DFT results

InScF4 in C2/c | DFT-r2SCAN | orientationally averaged effective hole mass (harmonic average): 0.972 mₑ
Mo2GaC MAX phase in P63/mmc, -2% uniaxial strain along [1-100] | DFT-HSE06 | N(E) within ~0.2 eV of E_F: 0.427 states/eV per atom | strain energy per atom: 4.032 meV atom⁻¹ | uniaxial normal stress (compression negative): -5.389 GPa
chalcopyrite Ga2AsP | PET-OMAD-S (machine-learned potential) | formation energy from the elements: -0.36 eV per atom
VWTa2C4 in Amm2 | DFT-HSE06 | N(E) within ~0.2 eV of E_F: 0.474 states/eV per atom
tantalum tetratelluride in P4/mcc, +1.6% uniaxial strain along [001], other dimensions held | DFT-HSE06 | calculated band gap: 0.00 eV [expt.: unstrained TaTe4 (P4/mcc): band gap = 0 eV (metallic, no gap)]
CsRbMg2Bi2 in P4mm | HISS+SOC | calculated smallest valence-to-conduction band gap at the same k-point: 0.567 eV | orientationally averaged effective hole mass (harmonic average): 0.294 mₑ
Mo3TiCN3 in Pm-3m | SevenNet-l3i5 (machine-learned potential) | polycrystalline longitudinal sound velocity: 6.260 km/s | aggregate shear-wave velocity V_S: 2.253 km/s | Debye temperature (elastic): 350.0 K
Ta2VC3 in P-3m1 | DFT-HSE06 | N(E) within ~0.2 eV of E_F: 0.289 states/eV per atom | G_VRH: 236.0 GPa | Young's modulus (Voigt–Reuss–Hill average): 575.2 GPa | elastic constant C11: 643.1 GPa | elastic constant C12: 167.0 GPa | elastic constant C13: 210.9 GPa